r²SCAN + SOC gives tetragonal HgZnSe2 (space group I-42d, #122) (remark: The undoped crystal's own electrons and holes change the coefficient by 10 μV/K or more up to 10¹⁸ per cm³ at 600 K and up to 10¹⁹ at 900 K, and the second set's often at heavier doping and lower temperature too. Those values, of which some even have their sign reversed, hang on the gap, and on giving electrons and holes the same relaxation time. r2SCAN usually makes a gap too narrow. HSE06 gives these bands a gap of 0.92 eV) an intrinsic thermopower at room temperature with a scattering rate proportional to the density of states of -629 μV/K, an intrinsic thermopower at 600 K with a scattering rate proportional to the density of states of -294 μV/K and an intrinsic thermopower at 900 K with a scattering rate proportional to the density of states of -187 μV/K.
r²SCAN+rVV10 predicts that SnGeSe2 (space group Pmc21) has an average on-site IFC (Sn) of 72 N/m, an average on-site IFC (Ge) of 87 N/m and an average on-site IFC (Se) of 90 N/m.
DFT-r2SCAN gives monoclinic Bi4O3(BO3)2 (space group P2_1/c, #14) a frequency of the most intense IR-active phonon of 1254 cm^-1, a maximum IR mode intensity of 2346 km/mol, a total intensity of the IR-active modes of 16035 km/mol and a highest LO frequency of the IR-active modes of 1330 cm^-1.
r²SCAN+U and HSE06 predicts that orthorhombic BaFe2(P2O7)F2 (space group Pmmn, #59) has a frequency of the most intense IR-active phonon of 1118 cm^-1, a maximum IR mode intensity of 1791 km/mol, a total intensity of the IR-active modes of 8117 km/mol and a highest LO frequency of the IR-active modes of 1209 cm^-1.
When MnO2 (Pnma) is measured, the volume is 9.85 Å³/atom (diffraction). r²SCAN+U predicts that R-MnO2 has a mean atomic volume of 10.0 Å³ per atom.
DFT-r2SCAN gives monoclinic GaRuO4 (space group P2_1/c, #14) (at 300 K) a median MFP of heat-carrying phonons of 55 nm, a median phonon group velocity (heat-carrying modes) of 3.9 km/s and a thermal-conductivity-weighted median phonon lifetime of 12 ps.
DFT-r2SCAN predicts that orthorhombic Mg2ZnF6 (space group Pnnm, #58) (at 300 K) has an a-axis lattice thermal conductivity of 4.8 W/m·K, a κph ∥ b of 8.2 W/m·K and a κL along c of 7.4 W/m·K.
r²SCAN+U gives monoclinic MnAsO4 (space group P2_1/c, #14) a nearest-neighbour bond length d(As–O) of 1.68 Å and a nearest-neighbour bond length d(Mn–O) of 1.87 Å.